[PBEsol+D3(BJ)] ordered Ga0.6Al0.4P0.4Sb0.6 (space group Cm), (010)-oriented surface, slab thickness = 8.3 Å: electron affinity = 3.99 eV
[rMS-RPBEl] BaSrSbCl (space group R3m) (remark: doubtful): electron effective mass = 0.45 electron masses
[PBEsol] rhombohedral diindium trioxide: volume = 12.8 Å³ per atom; vs measured: volume = 12.61 Å³/atom (diffraction)
[r²SCAN] Y9Al3N2 (space group P-3m1), neutral aluminum antisite on the yttrium site (Al_Y) (13-fold site), periodic cell with 28 atoms (remark: doubtful: the result may have an error that comes from the set-up or the analysis): mean outward shift of the defect site's first shell of neighbours = -0.198 Å
[PBEsol] Ga4BP4Sb (space group R3m), (11-20)-oriented surface, slab thickness = 3.8 Å: ionization energy = 5.32 eV
[mBJ] ordered Ta0.25Nb0.75NO (space group Cm) (remark: doubtful): hole mass (harmonic mean over directions) = 1.710 m_e
[PET-MAD-S 1.6 (machine-learned potential)] Ga2Al4N3As3 (space group P3m1), substitutional silicon on the arsenic site (Si_As) (next to 1 Al and 3 Ga), sublattice concentration 1/9: substitution energy = 1.11 eV
[r²SCAN] Pt5Cu4 (space group I4/mmm), (100)-oriented surface, slab thickness = 12.1 Å: work function = 4.94 eV
[r²SCAN] RuAl2 (space group Fddd): lattice constant a = 4.707 Å, lattice constant b = 7.980 Å, lattice constant c = 8.782 Å; vs measured: a = 4.716, b = 8.011, c = 8.788 Å (powder, X-ray Rietveld refinement, on the paper's own axes)
[HSE06] CuGaSn3O8 (space group Cm): density of states within about 0.4 eV of the Fermi level = 0.090 states/eV per atom
[r2SCAN+rVV10] CaMg4Ir (space group Pmma): density of states within about 0.4 eV of the Fermi level = 0.474 states/eV per atom
[HSE06] TlSe-type In0.5Ga0.5Te (space group I4/mcm): calculated widest gap near the Fermi level = 0.232 eV, calculated gap between filled and empty levels = 0.232 eV
[rSCAN] Hf6CN (space group P-31c): density of states within about 0.4 eV of the Fermi level = 0.672 states/eV per atom
[r2SCAN+rVV10+SOC] IrCoCuSi (space group F-43m), substitutional gold on the copper site (Au_Cu), sublattice concentration 1/8: density of states within about 0.4 eV of the Fermi level = 0.603 states/eV per atom
[r2SCAN+D3(BJ)-ATM] TiPd3Zn2 (space group P4/mmm): volume = 14.3 Å³ per atom
[SCAN+rVV10] ordered In0.625Ga0.375S (space group Cm) (remark: doubtful: it includes the strain energy of another functional's geometry): formation energy = -0.71 eV per atom
[PBEsol] RuCu3Al4 (space group P4/mmm), neutral copper antisite on the ruthenium site (Cu_Ru), 32-atom cell, chemical potentials of the pure elements: formation energy = 0.93 eV
[SG4] NbTi5C6 (space group P-3m1), neutral O interstitial, 48-atom cell: density of states within about 0.4 eV of the Fermi level = 0.221 states/eV per atom
[r²SCAN] MnNi5 (space group Cmmm): volume = 11.0 Å³ per atom
[PBEsol] BaCuSi (space group P213), (001) surface, 9.8 Å film: surface energy = 0.85 J/m²
[r²SCAN] TaCo2 (space group Fd-3m), substitutional rhenium on the tantalum site (Re_Ta), sublattice concentration 1/8 (remark: doubtful: it includes the strain energy of another functional's geometry): substitution energy = 0.23 eV
[PBEsol] Zr4InC2Se (space group P-6m2), neutral vacancy on the zirconium sublattice (V_Zr) (site 2 of 2), periodic cell with 32 atoms: density of states within about 0.4 eV of the Fermi level = 0.380 states/eV per atom
[MACE-MPA-0 (machine-learned potential)] Mg4YPt2 (space group P42/mnm), neutral magnesium antisite on the yttrium site (Mg_Y), 28-atom cell, chemical potentials of the pure elements: formation energy = 1.12 eV
[HSE06] Ca2MnBiO6 (space group C2/m) (remark: not the ground state; doubtful: it includes the strain energy of another functional's geometry): formation energy = -1.95 eV per atom
[MACE-MPA-0 (machine-learned potential)] MoMnFeGa (space group F-43m): bulk modulus = 197 GPa
[HSE06] YScPt (space group P-62m): calculated band gap = 0.00 eV
[SOGGA] Co2Ni3Cu (space group P-3m1), (0001)-oriented surface, slab thickness = 6.1 Å (remark: doubtful: it includes the strain energy of another functional's geometry): surface energy = 2.21 J/m²
[PET-MAD-S 1.6 (machine-learned potential)] MgCdZnSe3 (space group P63mc), neutral zinc antisite on the cadmium site (Zn_Cd), 36-atom cell, chemical potentials of the pure elements: formation energy = -0.26 eV
[r²SCAN] Ta5Mo4 (space group I4/mmm), (100) surface, 14.5 Å film: density of states within about 0.2 eV of the Fermi level = 0.760 states/eV per atom
[r²SCAN] YTaIr2Sb2 (space group Pmn21), (110) surface, 12.0 Å film: surface energy = 1.85 J/m²
[r²SCAN] LaAl2Si2 (space group P-3m1), neutral N interstitial, 45-atom cell: density of states within about 0.4 eV of the Fermi level = 0.306 states/eV per atom
[SevenNet-0 (machine-learned potential)] GdYNb2O8 (space group I-4m2): volume = 15.4 Å³ per atom